| Crystal | Symmetry | System | Functional | Remark | Result | experiment |
|---|---|---|---|---|---|---|
| Hf2Zn3Ga | Pmm2 | - | DFT-LDA | - | density of states within about 0.4 eV of the Fermi level 0.459 states/eV per atom | - |
| B6C | R-3m | Ga substituting for B (next to 1 C), 1 in 48 | AM05 | - | density of states within about 0.4 eV of the Fermi level 0.148 states/eV per atom | - |
| Si₂CN₄ | Aea2 | - | SOGGA11-X | - | calculated widest gap near the Fermi level 7.889 eV; calculated gap between filled and empty levels 7.889 eV | - |
| Li₂PdBr₆ (lithium palladium bromide) | P3̄1m | neutral Br_Li center, 27-atom cell | GGA-PBEsol | - | calculated widest gap near the Fermi level 0.402 eV; calculated gap between filled and empty levels 0.000 eV | - |
| Hf₅Si₄ (hafnium silicide) | P4₁2₁2 | Sn_Si center (site 1 of 2), 1 in 16 | SG4 | doubtful: it includes the strain energy of another functional's geometry | substitution energy 1.65 eV | - |
| CoPSe(1 0 0) | P2₁/c | 16.6 Å film | HISS | doubtful: it includes the strain energy of another functional's geometry | surface energy 0.68 J/m² | - |
| K2YSbTe4 | P2/m | neutral Y vacancy, 32-atom cell | GGA-PBEsol | doubtful: the moment doesn't fit the electron count, so bands are partly filled on this k-mesh | calculated widest gap near the Fermi level 1.139 eV; calculated gap between filled and empty levels 0.000 eV | - |
| Nb₂MoGa₂ intermetallic | P4/mbm | - | optB88-vdW | - | density of states within about 0.2 eV of the Fermi level 0.383 states/eV per atom | - |
| Nb3Ru4In | R-3m | V substituting for Nb (8-fold site), 1 in 12 | MS1 | doubtful: it includes the strain energy of another functional's geometry | substitution energy -0.45 eV | - |
| WMoSSe3 | - | neutral Se vacancy (site 1 of 3) in a sheet, 36-atom cell, from the pure elements | GGA-PBEsol | - | defect formation energy 2.59 eV | - |
| CoCuAu4Sn8 | P-1 | - | GGA-PBEsol | - | energy of formation -0.16 eV per atom | - |
| Sn₂Si₄C₃Ge₃ | P1 | neutral V_Si center (site 4 of 4), 24-atom cell | vdW-DF2 | - | density of states within about 0.4 eV of the Fermi level 0.179 states/eV per atom | - |
| MgTaZnSn intermetallic | P1̄ | - | r²SCAN | - | volume 18.0 Å³ per atom | - |
| La6Ru2Zn | C2/m | (010) surface, 7.8 Å film | GGA-PBEsol | - | work function 2.90 eV | - |
| Ta7Fe6 | R-3m | - | GGA-PBEsol | - | net moment 0.51 μB per atom | - |
| MoSSe | Pmmn | atomically thin sheet, 2 layers | HSE06+D3 | - | calculated band gap 1.83 eV | MoSSe (P3m1): band gap = 1.96 eV (film, 1 layer, 13 K, scanning tunnelling spectroscopy) |